We ran an estimate of Ce³⁺'s light (PBEsol ΔSCF and a learned potential's force constants, scaled to measurement) on tetragonal LiBaAl3N4 (space group I41/a) and found that its estimated energy of Ce³⁺'s 5d-4f emission is 2.33 eV. When orthorhombic Ba3Ga2N4 (space group Pnna) is calculated with an estimate of Ce³⁺'s light (r2SCAN+U ΔSCF and a learned potential's force constants, scaled to measurement), the estimated energy of Ce³⁺'s 5d-4f emission is 2.12 eV. When KBaLaSiO5 (space group Ima2) is calculated with an estimate of Ce³⁺'s light (r2SCAN+U ΔSCF and a learned potential's force constants, scaled to measurement), the estimated energy of Ce³⁺'s 5d-4f emission is 2.42 eV. We ran an estimate of Ce³⁺'s light (r2SCAN+U ΔSCF and a learned potential's force constants, scaled to measurement) on cubic Cs4Na2La2H3F9 (space group Pm-3m) and found that its estimated energy of Ce³⁺'s 5d-4f emission is 1.96 eV.